DFT results

Crystal	Symmetry	System	Functional	Remark	Calculated band gap [eV]	expt.
MnRu3Ge4	R3	-	HSE06	-	0.00	-
CH7N7O4	Pc	-3% biaxial strain in the (001) plane, other dimensions held	HSE06+D3(BJ)	doubtful: the cell isn't fully relaxed	3.75	-
RuNiSi	P4/nmm	-	HSE06	-	0.00	-
Cd5SeTe4	I-4m2	-	LDA	-	0.38	Cd5SeTe4 (alloy, F-43m): band gap 1.43 eV (photoluminescence)